Computed values

[r2SCAN+D4] YCu3S3 (space group #148): magnetic moment = 0.00 μB/atom
[r2SCAN0] Si2O3(SO4) (space group #8): magnetic moment = 0.00 μB/atom
[r2SCAN+U+rVV10] TlMoCl4 (space group Cmcm): magnetic moment = 0.00 μB/atom
[r²SCAN] RbLiOs2O6 (space group #194): magnetic moment = 0.00 μB/atom
[r²SCAN] SnGeO3 (space group R-3): magnetic moment = 0.00 μB/atom
[r2SCAN+rVV10] CdIn2Se4 (space group #111): magnetic moment = 0.00 μB/atom
[r²SCAN] CsZr2N3 (space group #139): magnetic moment = 0.00 μB/atom
[r²SCAN] AgNO2 (space group #44): magnetic moment = 0.00 μB/atom
[r²SCAN] MgH2 (space group #129): magnetic moment = 0.00 μB/atom
[r2SCAN+U] Fe3Si2O8 (space group #12): magnetic moment = 0.00 μB/atom
[r2SCAN+rVV10] AgTaO3 (space group #63): magnetic moment = 0.00 μB/atom
[GGA-PBE] MgIr3 (space group P63/mmc): magnetic moment = 0.00 μB/atom
[r2SCAN+rVV10] NiMnI2 (space group #156): magnetic moment = 0.00 μB/atom
[r²SCAN] four-layer hexagonal BaRuO3: magnetic moment = 0.00 μB/atom [experimental value: BaRuO3 (3C cubic perovskite, Pm-3m): saturation moment per atom = 0.16 μB]
[r²SCAN] Bi2TeO6 (space group #14): magnetic moment = 0.00 μB/atom
[r²SCAN] Cu2AsP3 (space group #2): magnetic moment = 0.00 μB/atom
[r²SCAN] TlPdF3 (space group Pm-3m): magnetic moment = 0.00 μB/atom
[HSE] CsBe2Br2F3 (space group #164): magnetic moment = 0.00 μB/atom
[r²SCAN] PaMg2 (space group #166): magnetic moment = 0.31 μB/atom
[GGA-PBE] GdO(OH) (space group #11): magnetic moment = 0.00 μB/atom
[r2SCAN+U] CsCoO3 (space group #194) (remark: the magnetic order is undecided): magnetic moment = 0.40 μB/atom
[r2SCAN+U] BaSrMn2O6 (space group P-6m2): magnetic moment = 0.00 μB/atom
[r2SCAN+rVV10] Cs3RbOBr2 (space group #71): magnetic moment = 0.00 μB/atom
[GGA-PBEsol] PbTcO3 (space group Imma): magnetic moment = 0.00 μB/atom
[r²SCAN] K4MnOF4 (space group #11): magnetic moment = 0.00 μB/atom
[r²SCAN] Sc2Mn2Co3Ni (space group #115): magnetic moment = 1.19 μB/atom
[r²SCAN] Mg7Zn6 (space group #191): magnetic moment = 0.00 μB/atom
[r2SCAN+rVV10] La2HfSe5 (space group Pnma): magnetic moment = 0.00 μB/atom
[r2SCAN+rVV10] BaZnS2 (space group #156): magnetic moment = 0.00 μB/atom
[r²SCAN] K3HoS3 (space group C2/m) (remark: 4f moments left out): magnetic moment = 0.00 μB/atom
[r2SCAN+U] Co3(HPO4)(PO4)(OH)2 (space group #1) (remark: the magnetic order is undecided): magnetic moment = 0.11 μB/atom
[GGA-PBEsol] AuScO2 (space group #194): magnetic moment = 0.00 μB/atom